Simulation summary

PBEsol predicts that CrBiMoSb$_3$ (Pm, No. 6) (under uniaxial strain of +1.2% in the [100] direction) has a volume of 23 Å³ per atom. r2SCAN predicts that ZnSiO$_3$ (Ibam, No. 72) (C2/c before relaxation) has a volume of 14 Å³ per atom. As measured, ZnSiO3 (C2/c) has a volume of 11.05 Å³/atom (diffraction).